GGA-PBE predicts that a neutral S vacancy in a sheet of MoS₂ (under +1.5% of biaxial strain in its plane, 36-atom cell, S-rich) (remark: doubtful: it includes the strain energy of another functional's geometry) has an energy of formation of 2.62 eV.
GGA-PBEsol gives a neutral La vacancy in Pd₅La (P6/mmm, #191) (36-atom cell) a density of states within about 0.4 eV of the Fermi energy of 0.814 states/eV per atom.
PET-OMat-S (machine-learned potential) gives neutral Se on the Ta site (6-fold site) in NbTa₂Se₂Te₄ (Cm, #8) (27-atom cell, from the pure elements) (remark: doubtful: it includes the strain energy of another functional's geometry) an energy of formation of 2.90 eV.
RPBE gives the (010) surface plane of NiPdGeSi (Pmc2₁, #26) (11.8 Å film) a calculated band-gap energy of 0.00 eV.
r2SCAN+rVV10 predicts that Ge-site Si in Li₂GeO₃ (Cmc2₁, #36) (1 in 6) has a ΔE_sub of -3.56 eV.
GGA-PBE gives the (11-20) surface plane of In₂BAs₃ (P3m1, #156) (4.1 Å film) a CBM depth below vacuum of 3.78 eV.
GGA-PBEsol predicts that AlAgTe₂ (P3m1, #156) has a mean atomic volume of 30.3 A^3/atom. Measurements on AlAgTe2 (I-42d) find a volume of 29.31 Å³/atom (diffraction).
SCAN gives a film, in (110) orientation, of InSb (about 9 Å thick) a CBM depth below vacuum of 3.96 eV.
RPBE predicts that the (100) surface plane of AlGa₄P₅ (I-4m2, #119) (3.9 Å film) has a calculated band-gap energy of 2.06 eV.
GGA-PBE predicts that the (010) surface of monoclinic HfO2 (P21/c) (5.2 Å film) (remark: doubtful: the cell's symmetry or starting geometry may have kept it from a lower structure) has an ionisation energy of 3.82 eV.
r2SCAN+rVV10 predicts that Ga-site Pb (site 2 of 2) in GaLu₃O₆ (R-3, #148) (1 in 4) (remark: doubtful) has a calculated largest gap near E_F of 1.893 eV.
LDA predicts that the (110) surface plane of rock-salt AgI (10.6 Å film) (remark: doubtful: it includes the strain energy of another functional's geometry) has a surface energy σ of 0.50 J m⁻².
GGA-PBEsol predicts that Sb substituting for Co in CoSe (P-3m1) (1 in 18) has a density of states within about 0.4 eV of the Fermi energy of 0.917 states/eV per atom, a spin polarization P close to the Fermi level of -2.58 % and a maximum local spin moment of 0.803 Bohr magnetons.
r²SCAN predicts that the (10-10) surface of ThNiIn (P-62m) (6.3 Å film) has an average nearest-neighbor distance of 2.755 Å, a slab thickness between the outermost nuclei of 4.951 Å and a minimum interatomic distance of 2.624 Å.
rVV10 predicts that a two-dimensional structure of 2H-WTe₂ (3 layers) has an average nearest-neighbor distance of 2.768 Å, a thickness t measured between outermost atomic centres of 17.89 Å and a mean interlayer d-spacing of 7.117 Å.
GGA-PBE predicts that Ca-site Na in Ca₂Ge (I4/mmm, #139) (under +1.5% of biaxial strain in the (001) plane, 1 in 16) (remark: doubtful) has a cell spin magnetic moment of 1 Bohr magnetons.
PBE+D3(BJ) gives As-site Bi in Al₂PAs (R3m, #160) (1 in 13) (remark: doubtful: it includes the strain energy of another functional's geometry) a ΔE_sub of 1.76 eV.
PET-OMat-S+D3(BJ) (machine-learned potential) predicts that a neutral Al vacancy (site 2 of 3) in Al₃Ga₂InN₆ (Cm, #8) (36-atom cell, from the pure elements) has an energy of formation of 9.46 eV.
GGA-PBE gives Sb₂InP₃ (P-6m2, #187) a formation enthalpy of 0.19 eV per atom.
GGA-PBEsol gives the (010) surface plane of Co₃B (Pnma, #62) (9.8 Å film) an E_vac − E_F of 4.25 eV.
GGA-PBEsol predicts that the (10-10) surface plane of CuAuSb₂ (P-3m1, #164) (11.3 Å film) (remark: doubtful: it includes the strain energy of another functional's geometry) has a surface energy σ of 0.56 J m⁻².
PET-OMat-S (machine-learned potential) gives the (110) surface plane of L10 NiFe (3.5 Å film) a surface energy σ of 2.45 J m⁻².
rSCAN predicts that a neutral Zr vacancy in ZrMoS4 (Pmma) (24-atom cell, from the pure elements) (remark: doubtful: it includes the strain energy of another functional's geometry) has an energy of formation of 6.79 eV.
GGA-PBEsol predicts that the (110) surface plane of 3C-SiC (9.2 Å film, hydrogen-capped) has a CBM depth below vacuum of 3.16 eV.
GLLB-SC predicts that a two-dimensional structure of MoSeTe (P-3m1, #164) (3 layers) has an electron effective mass of 0.62 m_0.
rev-vdW-DF2 predicts that a two-dimensional structure of Tl₄O₃ (P2₁/m, #11) (2 layers) has a cleavage energy of 0.31 J m⁻².
MACE-MPA-0 (machine-learned potential) predicts that RuW (Amm2, #38) has a mean atomic volume of 15.0 A^3/atom.
PBE+SOC gives C-site N (next to 3 Hf and 3 Nb) in NbHfTiC₃ (P3m1, #156) (16.7% N) a density of states within about 0.4 eV of the Fermi energy of 0.273 states/eV per atom.
HSE03 gives the (100) surface plane of Ag₂Se (P2₁2₁2₁, #19) (9.0 Å film) an ionisation energy of 5.83 eV.
PBE+D3(BJ) gives a sheet of Ga2SeS (P-3m1) (1 layer) (remark: doubtful) a CBM depth below vacuum of 3.67 eV.
PBE+D3(BJ) predicts that 1T-HfSe₂ has a Voigt–Reuss–Hill shear modulus of 26.83 GPa, a Hill-averaged Young's modulus of 64.52 GPa, a second-order elastic constant C11 of 119.1 GPa, a second-order elastic constant C12 of 22.87 GPa, a second-order elastic constant C13 of 8.59 GPa and a second-order elastic constant C33 of 45.65 GPa.
mBJ predicts that Se-site I (site 2 of 2) in PdPtSe₄ (P2₁/c, #14) (1 in 16) has a cell spin magnetic moment of 1 Bohr magnetons and a maximum local spin moment of 0.419 Bohr magnetons.